| compound | symmetry | method | atomic volume [A^3/atom] | lab value |
|---|---|---|---|---|
| AgAuIn4 | I422, #97 | SG4 | 21.6 | - |
| RbScO2 | I-42d, #122 | r2SCAN | 19.0 | RbScO2 (P63/mmc): volume = 14.63 Å³/atom (diffraction) |
| cubic SrTiO3 | Pm-3m, #221 | SevenNet-l3i5 (machine-learned potential) | 12.3 | volume = 11.91 Å³/atom (diffraction) |
| LiBa2Sr2B3N6 | Fmmm, #69 | PET-OMAD-S (machine-learned potential) | 15.5 | - |
| Pd2NiTe2 | Ibam | PET-OMat-S (machine-learned potential) | 18.8 | - |
| Sr2Cu | C2/m | PBEsol | 36.1 | - |
| Sc3Hf3MnTeSe | P-6, #174 | PBEsol | 19.6 | - |
| BaSrTe2 | R-3m | r2SCAN+D3(BJ) | 40.0 | - |
| NbAsSe | Immm, #71 | r2SCAN | 19.0 | - |
| In3As2Sb | Cmc21 | SevenNet-0+D3(BJ) (machine-learned potential) | 30.5 | - |
| HfTaN | P4/nmm, #129 | MACE-MPA-0 (machine-learned potential) | 13.9 | - |
| Be2Hf | P6/mmm, #191 | PBEsol | 12.8 | - |